First-principles data

copper(I) dicyanamide [Cmcm, No. 63] was studied in r²SCAN+rVV10 (remark: without LO-TO splitting), where its maximum zone-center phonon frequency (no LO-TO splitting) equals 2397 cm-1. Measurements on it find a highest zone-centre phonon of 2294 cm⁻¹ (powder, Raman and infrared spectroscopy).

Cs2SrCdBr6 (cesium strontium cadmium bromide) [I4/m, No. 87] was studied in r²SCAN+rVV10, where its atomic volume equals 36 Å3/atom.

rock-salt lanthanum monotelluride was studied in GGA-PBEsol, where its logarithmic average phonon frequency ω_log equals 8.5 meV, its clean-limit London penetration depth equals 47 nm, its coherence length ξ of the defect-free superconductor equals 2985 nm and its λ_ep⟨(ħω)²⟩ equals 49 meV².

Within the Bethe-Salpeter equation (on r²SCAN's bands), Bi2UO6 [P-3m1] is found to have an E_b^BSE (lowest singlet exciton) of 0.314 eV, an energy of the first bright exciton relative to the lowest singlet exciton of 109 meV and a singlet–triplet exchange splitting of the lowest exciton of 2.1 meV.